- Y3ScC2Se2 in P3m1: PET-MAD-S 1.6 (machine-learned potential) volume per atom 19.3 Å^3/atom
- Sc₄AsSe₄ in #87: HISS volume per atom 22.2 Å^3/atom
- Hf₂Rh₆C in #225: PET-OMAD-S (machine-learned potential) volume per atom 13.8 Å^3/atom
- Mg₂Zr₂Ti in #139: GGA-PBEsol volume per atom 21.1 Å^3/atom
- HfSi₃Ge₃C₇ in #8: r²SCAN volume per atom 11.8 Å^3/atom
- MnPt6Ni5 in P2/m: GGA-PBEsol volume per atom 13.0 Å^3/atom
- HfMoO₅ in #6: SCAN volume per atom 12.7 Å^3/atom
- Hf₈TeSeS₂ in #44: GGA-PBEsol volume per atom 20.2 Å^3/atom
- RuPb2 in P4/mmm: GGA-PBEsol volume per atom 23.7 Å^3/atom
- Al5As3Sb2 in Cm: r²SCAN volume per atom 25.4 Å^3/atom
- Y4Pt4GaSn in P4/m: PET-OMAD-S (machine-learned potential) volume per atom 20.9 Å^3/atom
- Ti₂PtSi₂ in #127: PET-MAD-S 1.6 (machine-learned potential) volume per atom 14.8 Å^3/atom
- GaAlSeS in #156: r2SCAN+D3(BJ) volume per atom 23.1 Å^3/atom
- Sr₂CaAg₃ in #164: GGA-PBEsol volume per atom 27.0 Å^3/atom
- Y₂NiSi₂ in #12: r²SCAN volume per atom 18.9 Å^3/atom
- TiTaMo₄ in #65: PET-OMAD-S (machine-learned potential) volume per atom 15.7 Å^3/atom
- LiMoOsAl in #216: GGA-PBEsol volume per atom 13.6 Å^3/atom
- Na₄NiPdCr₂F₁₄ in #12: GGA-PBEsol volume per atom 12.7 Å^3/atom
- Pd₂Pt₂SiGe in #74: SOGGA volume per atom 15.0 Å^3/atom
- MgPb₃S₃Se in #8: r2SCAN+rVV10 volume per atom 24.8 Å^3/atom
- NaTaO₃ in #161: r²SCAN volume per atom 11.8 Å^3/atom; vs experiment: NaTaO3 (Pnma): volume = 12.54 Å³/atom (diffraction)
- CdBe₂HgTe₄ in #121: r²SCAN volume per atom 28.6 Å^3/atom
- Cu₂La₂O₂SSe in #99: SevenNet-l3i5+D3(BJ) (machine-learned potential) volume per atom 17.0 Å^3/atom
- Co₂PtAl₄ in #12: r2SCAN+rVV10 volume per atom 13.3 Å^3/atom
- ordered SrSe₀.₈Te₀.₂ in #87: r2SCAN+D3(BJ) volume per atom 31.7 Å^3/atom
- TeSeO₄ in #20: MACE-MPA-0 (machine-learned potential) volume per atom 15.9 Å^3/atom; vs experiment: TeSeO4 (P1): volume = 15.14 Å³/atom (diffraction)
- LaAlPbGe in P3m1: HSE06 volume per atom 26.6 Å^3/atom
- NiPdTl₁₂ in #139: vdW-DF3-opt2 volume per atom 27.1 Å^3/atom
- Ta₂NbSe₁₂I in #114: r²SCAN volume per atom 28.4 Å^3/atom
- ordered Cd₀.₆Hg₀.₄S in #44: r²SCAN volume per atom 25.7 Å^3/atom
- InGaAl₈N₁₀ in #83: GGA-PBEsol volume per atom 8.9 Å^3/atom
- zinc-blende BeO: HSE06 volume per atom 6.8 Å^3/atom; vs experiment: BeO (P63mc): volume = 6.90 Å³/atom (diffraction)